Calculated properties

compound & symmetry & theory & result & observed \\
\hline
SrICl3 & R3m & r2SCAN+rVV10 & net moment 0.00 μB/atom & - \\
Hg$_2$BOF$_3$ & Cm & G0W0 with the Bethe-Salpeter equation (from r2SCAN) & theoretical optical gap by G0W0 and the Bethe-Salpeter equation 3.72 eV; energy of the lowest direct exciton by G0W0 and the Bethe-Salpeter equation 3.72 eV; theoretical binding energy of the exciton that the optical gap counts 0.51 eV & - \\
Y$_3$Ir & Pnma & a learned potential, harmonic, on a structure that the potential relaxed and DFT didn't & lowest optical phonon at Γ (negative if imaginary) by a learned potential 15 cm⁻¹; highest phonon at Γ without the LO shift by a learned potential 197 cm⁻¹; lowest phonon among the waves that double the cell (negative if imaginary) by a learned potential 24 cm⁻¹; most imaginary phonon (negative, or 0 if there is none) by a learned potential 0 cm⁻¹; top of the phonon spectrum by a learned potential 198 cm⁻¹; mean phonon frequency by a learned potential 117 cm⁻¹ & - \\
Na2ZnI4 & P21 & GGA-PBE & energy of formation -0.97 eV/atom & - \\
La3TiSb5 & P63/mcm & a learned potential, Reuss's bound at 300 K, on a structure that the potential relaxed and DFT didn't & Reuss bulk modulus at 300 K by a learned potential 65.9 GPa & - \\
YCo2SnC & Cmcm & r2SCAN meta-GGA & share of sunlight that a flat surface absorbs 49 %; plasmonic quality −ε1/ε2 at 532 nm 0.03; reflectance at 532 nm 49 %; transmittance of daylight through a film 10 nm thick 26 %; contrast of the reflectance between polarisations at 532 nm 23 points & - \\
BiAsTeSe2 & R3m & r2SCAN with spin-orbit coupling & band gap by r2SCAN with spin-orbit coupling 0.10 eV; topological band gap by r2SCAN 0.00 eV & - \\
WReTe2 & Pm & a sum over the Fermi surface (r2SCAN on LDA's structure, without spin-orbit coupling) & spin polarisation of the current, negative for the minority spin 0.0 % & - \\
BaAg$_2$Se$_2$ & P6$_3$/mmc & r2SCAN+rVV10 & mean electron mass 0.17 m_e & - \\
KCoTiO$_4$ & Pma2 & r2SCAN+rVV10 & net moment 0.00 μB/atom & - \\
Ba$_2$NiTiO$_5$ & P6$_3$/mmc & HSE06 hybrid DFT & theoretical band gap 1.96 eV & - \\
KGaI$_2$Br$_2$ & Cc & r2SCAN, static, by perturbation theory & powder's static d 4.96 pm/V; static d for like polarisations in the best direction 7.63 pm/V & - \\
CaCuSbAs & P4/nmm & r2SCAN+rVV10 & width of the hyperbolic range of photon energy 0.69 eV; chroma C* 29; lightness L* 76; redness a* 1; yellowness b* 29; least plasma energy over polarisations 2.17 eV & - \\
Cd$_2$ZnO$_3$ & R3m & r2SCAN meta-GGA & density 7.22 g/cm³; cohesive energy 3.31 eV/atom; states at Fermi level 0.009 per eV per atom & - \\
RbNaTa$_2$O$_6$ & Amm2 & r2SCAN meta-GGA & energy of formation -2.85 eV/atom & - \\
hexagonal Ni$_3$Sn & - & r2SCAN meta-GGA & volume 12.5 Å³/atom & volume 12.89 Å³/atom (diffraction) \\